First-principles data

Hg2Zn3SeTe4 (space group R3m) by Stillinger-Weber (force field) → elastic constant C44 16.12 GPa, Poisson's ratio (Hill average) 0.335, longitudinal speed of sound in a polycrystal 3.312 km/s, transverse speed of sound in a polycrystal 1.649 km/s, elastic Debye temperature 178.6 K
beta-gallium oxide (space group C2/m), biaxial ε∥ = -2.4%, (100) plane by DFT-PBEsol → static permittivity 11.7; vs experiment: unstrained Ga2O3 (C2/m): static permittivity = 10 (approximate)
ZnYGaSe2STe (space group P1), cell parameters taken from ZnInGaSe2STe by HISS → calculated smallest direct gap 3.171 eV
Ag2ZnI4 (space group I-4) by PBEsol+D3(BJ) → calculated band gap 1.93 eV
BaMg2O3 (space group Immm), at 4 GPa by DFT (r2SCAN) → volume 12.8 Å³/atom
titanium zinc nitride Ti3ZnN (space group Pm-3m) by MS1 → calculated band gap 0.00 eV
SnPb5SiO8 (space group Imm2) by DFT-PBEsol → energy of formation -1.50 eV/atom
SrCaHf2N4 (space group P4mm), +0.8% biaxial strain in the (001) plane by DFT (r2SCAN) → lowest optical phonon at the zone centre (negative if imaginary) -71.49 cm⁻¹, mean electronic relative permittivity 6.016, long-wavelength refractive index (mean over directions) 2.453, birefringence (extraordinary less ordinary index) 0.035
ordered Ge0.125Si0.875 (space group Pmm2) by PET-OMAD-S (machine-learned potential) → shear modulus (Hill average) 49.10 GPa, Young's modulus (Hill average) 123.5 GPa, Poisson's ratio (Hill average) 0.258, Vickers hardness (empirical estimate) 7.414 GPa, longitudinal speed of sound in a polycrystal 7.396 km/s, transverse speed of sound in a polycrystal 4.225 km/s
tantalum digermanide (TaGe2) (space group Fddd) by DFT (r2SCAN) (remark: without LO-TO splitting) → top optical phonon 274 cm-1
HfSi2GeO8 (space group Cmm2), at p = 3 GPa by DFT (r2SCAN) → volume 9.2 Å³/atom
TaNiCu4 (space group F-43m), on the lattice of TaPtCu4 by hybrid DFT (HSE06) (remark: without LO-TO splitting) → top optical phonon 375 cm-1
Ru2PtAl3 intermetallic (space group Cmmm), at p = 3 GPa by MS-B86bl → volume 13.3 Å³/atom
Ti4WIn3 intermetallic (space group P4/mmm) by DFT-PBEsol → elastic constant C33 131.2 GPa, elastic constant C44 83.71 GPa, Poisson's ratio (Hill average) 0.307, longitudinal speed of sound in a polycrystal 4.772 km/s, transverse speed of sound in a polycrystal 2.516 km/s, elastic Debye temperature 320.4 K
NaZnCl3 (space group R-3), on the lattice of NaMnCl3 by WC → calculated smallest direct gap 3.828 eV
Cs4Mg2Pb2As3P (space group Fmm2) by PET-MAD-S 1.6 (machine-learned potential) (remark: without LO-TO splitting) → top optical phonon 231 cm-1
calcium lanthanum palladium arsenide CaLaPd2As2 (space group P-3m1) by DFT-PBEsol → energy of formation -1.13 eV/atom
3R-WS2 (space group R3m), +1.2% biaxial strain in the (0001) plane by rev-vdW-DF2 → volume 18.3 Å³/atom; vs experiment: unstrained WS2 (R3m): volume = 17.74 Å³/atom (diffraction)
AlIn3S6 (space group Cm) by PET-OMat-S+D3(BJ) (machine-learned potential) → shear modulus (Hill average) 12.49 GPa, Young's modulus (Hill average) 31.59 GPa, highest zone-centre vibration of the computed cell 486.8 cm⁻¹, energy of mixing from In2S3 and Al2S3 in the I41md structure -3.336 meV/atom, Poisson's ratio (Hill average) 0.264, longitudinal speed of sound in a polycrystal 3.414 km/s
TaNbGe2Si2 (space group C2/m) by r²SCAN+SOC → density of states within about 0.2 eV of the Fermi level 0.272 states/eV per atom
Li2YScSeS3 (space group Pm) by vdW-DF-cx → energy of formation -2.00 eV/atom
AlB2-type VB2 (space group P6/mmm), +3% uniaxial strain along [0001] by DFT (LDA) → volume 7.6 Å³/atom; vs experiment: unstrained VB2 (P6/mmm): volume = 7.82 Å³/atom (diffraction)
calcium aluminum indium oxide Ca2Al3InO8 (space group Pm) by MACE-MPA-0 (machine-learned potential) → energy of formation -2.86 eV/atom
AgInSn intermetallic (space group Ima2) by DFT-PBEsol → energy of formation -0.04 eV/atom
Cu2TeBr6 (space group R-3), +1.2% uniaxial deformation along [1-100] by HSE06+D3 → lowest optical phonon at the zone centre (negative if imaginary) 38.94 cm⁻¹
InGa3Al2P6 (space group P3m1) by DFT-PBEsol → elastic constant C13 39.72 GPa, elastic constant C33 174.0 GPa, elastic constant C44 35.80 GPa, Poisson's ratio (Hill average) 0.269, Vickers hardness (empirical estimate) 6.724 GPa, longitudinal speed of sound in a polycrystal 6.164 km/s
LaZnPO (space group R-3m) by DFT (LDA) → mean electron mass 0.23 m_e
HfZr2Rh6Ga3 intermetallic (space group Immm), at p = 5 GPa by DFT-PBEsol → volume 14.8 Å³/atom
LaZnGa2 intermetallic (space group R-3m) by DFT (r2SCAN) → density of states within about 0.2 eV of the Fermi level 0.336 states/eV per atom, mean Fermi velocity 6.281 10⁵ m/s
InAl2GaN2Sb2 (space group Pm) by DFT (r2SCAN) → energy of formation -0.30 eV/atom
Au2Zn intermetallic (space group Cmc21) by DFT (r2SCAN) → density 15.09 g/cm³, mean distance to the nearest neighbour 2.654 Å, lattice constant a 2.817 Å, lattice constant b 9.493 Å, lattice constant c 7.561 Å, mean distance from the Zn site to its 11 nearest neighbours 2.809 Å
Nb4Co3Ir intermetallic (space group I4/mmm), ε = -4.5% along [110], all other strain components zero by DFT (r2SCAN) → lowest optical phonon at the zone centre (negative if imaginary) 55.81 cm⁻¹